Simulation summary

## LaNi2Si2 (space group I4/mmm)
AM05+SOC results
electronic density of states near the Fermi level (within about 0.2 eV): 0.799 states/eV per atom

## Ta₂SiC (space group Immm, #71)
DFT (r2SCAN) results
formation energy from the elements: -0.20 eV atom⁻¹

## V2MoAl (space group Ama2)
DFT (PBEsol) results
atomic volume: 13.9 Å³/atom

## ZrO (space group P4/nmm)
hybrid DFT (HSE06) results
atomic volume: 12.7 Å³/atom
experimental value: ZrO (Fm-3m): volume 12.33 Å³/atom (diffraction)

## LaTaO4 (space group I41/a), +2.4% biaxial strain in the (001) plane
DFT (r2SCAN) results
remark: without LO-TO splitting
highest optical phonon frequency at Γ: 814 cm⁻¹
experimental value: unstrained LaTaO4 (P21/c): highest zone-centre phonon 832 cm⁻¹ (polycrystal, 97.5% dense, infrared reflectivity fit)

## BeMg2Zn2Te5 (space group R3m), -2.4% uniaxial strain along [1-100]
DSH results
theoretical lowest direct band-gap energy E_dir: 3.086 eV

## AlIn₂NAs₂ (space group I-4m2, #119)
DFT (PBEsol) results
formation energy from the elements: -0.08 eV atom⁻¹

## NbTlBa₂O₆ (space group I4/m, #87)
SevenNet-0 (machine-learned potential) results
bulk modulus B0: 117 GPa